We ran PBEsol on SrF$_2$ (Pnnm) (remark: without LO-TO splitting) and found that its ω$_{max}$(Γ) is 394 1/cm. As measured, SrF2 (fluorite, Fm-3m) has a highest zone-centre phonon of 383 cm⁻¹ (300 K). We ran SevenNet-0 (machine-learned potential) on LiSmS$_2$ (R$\bar{3}$m) (applied [0001]–[11$\bar{2}$0] shear of +3.38%) (remark: without LO-TO splitting) and found that its ω$_{max}$(Γ) is 270 1/cm. When In$_3$AsS$_2$Se$_4$ (Cm) is calculated with MACE-MPA-0+D3(BJ) (machine-learned potential) (remark: without LO-TO splitting), the ω$_{max}$(Γ) is 252 1/cm. We ran PBEsol on Ag7Cu (Fmmm) (remark: without LO-TO splitting) and found that its ω$_{max}$(Γ) is 188 1/cm. We ran PBEsol on Ag$_2$PbS$_3$ (Cmc2$_1$) (remark: without LO-TO splitting) and found that its ω$_{max}$(Γ) is 294 1/cm. When Cs$_2$P$_2$SO$_5$ (Imm2) ((001) biaxial strain, ε = -1%) is calculated with r2SCAN (remark: without LO-TO splitting), the ω$_{max}$(Γ) is 1257 1/cm. We ran r2SCAN on TlIrTe$_2$ (P$\bar{3}$m1) (in the unit cell of KIrTe$_2$) (remark: without LO-TO splitting) and found that its ω$_{max}$(Γ) is 172 1/cm. We ran HSE06 on NiAs-type PdTe (+1.2% uniaxial strain parallel to [1$\bar{1}$00]) (remark: without LO-TO splitting) and found that its ω$_{max}$(Γ) is 181 1/cm. When CdMg3ZnS2Te3 (Cm) (-1.6% biaxial strain in the (001) plane) is calculated with PBEsol (remark: without LO-TO splitting), the ω$_{max}$(Γ) is 350 1/cm. When MgZr3N (Pmmm) is calculated with r2SCAN (remark: without LO-TO splitting), the ω$_{max}$(Γ) is 564 1/cm. When Al$_8$N$_5$P$_3$ (P3m1) is calculated with PET-OMat-S (machine-learned potential) (remark: without LO-TO splitting), the ω$_{max}$(Γ) is 774 1/cm. We ran rVV10 on ZrTi2Se6 (R-3) (+1.5% biaxial strain in the (0001) plane) (remark: without LO-TO splitting) and found that its ω$_{max}$(Γ) is 253 1/cm. When LiIn$_3$As$_2$Te$_2$ (P$\bar{4}$m2) is calculated with PET-OMat-S (machine-learned potential) (remark: without LO-TO splitting), the ω$_{max}$(Γ) is 309 1/cm. When KLaIn$_2$I$_6$ (R3) is calculated with PET-OMAD-S+D3(BJ) (machine-learned potential) (remark: doubtful: it relaxed to a cell whose proportions differ from the given one's by over 8%; without LO-TO splitting), the ω$_{max}$(Γ) is 130 1/cm. When VCo$_3$Si$_4$ (R3) is calculated with r2SCAN (remark: without LO-TO splitting), the ω$_{max}$(Γ) is 460 1/cm. When Y$_2$CoGe$_3$ (Cm) is calculated with PET-OMat-S (machine-learned potential) (remark: without LO-TO splitting), the ω$_{max}$(Γ) is 276 1/cm. We ran r2SCAN+D3(BJ) on AgCN (R3m) (remark: doubtful: it relaxed to a cell whose proportions differ from the given one's by over 8%; without LO-TO splitting) and found that its ω$_{max}$(Γ) is 2220 1/cm. In experiments on it, the highest zone-centre phonon is 2164 cm⁻¹ (powder, infrared spectroscopy). We ran r2SCAN on GaAlBiSb (Cc) (+3% shear strain between [001] and [010]) (remark: without LO-TO splitting) and found that its ω$_{max}$(Γ) is 310 1/cm. We ran PBEsol on chalcopyrite CuGaS$_2$ (-1% uniaxial strain parallel to [110]) (remark: without LO-TO splitting) and found that its ω$_{max}$(Γ) is 359 1/cm. When unstrained CuGaS2 (chalcopyrite, I-42d) is measured, the highest zone-centre phonon is 372 cm⁻¹ (Raman spectroscopy). We ran r2SCAN on hexagonal La$_2$O$_3$ (+2% uniaxial strain parallel to [1$\bar{1}$00]) (remark: without LO-TO splitting) and found that its ω$_{max}$(Γ) is 443 1/cm. When unstrained La2O3 (P-3m1) is measured, the highest zone-centre phonon is 408 cm⁻¹ (single crystal, Raman spectroscopy). When MgRhCuIn (Pmmm) is calculated with PBEsol (remark: without LO-TO splitting), the ω$_{max}$(Γ) is 295 1/cm. We ran r2SCAN+D3(BJ) on C$_2$N$_2$ (Pbca) (under 1 GPa) (remark: without LO-TO splitting) and found that its ω$_{max}$(Γ) is 2405 1/cm. Experimentally, C2N2 (Pbca) at ambient pressure has a highest zone-centre phonon of 2340 cm⁻¹ (20 K, Raman spectroscopy). We ran HISS on LaScGa$_2$ (P4/mmm) (+1% uniaxial strain parallel to [001]) (remark: without LO-TO splitting) and found that its ω$_{max}$(Γ) is 207 1/cm. When TiPd$_2$ (I4/mmm) (-3% strain along [001], no Poisson relaxation) is calculated with HSE06 (remark: without LO-TO splitting), the ω$_{max}$(Γ) is 232 1/cm.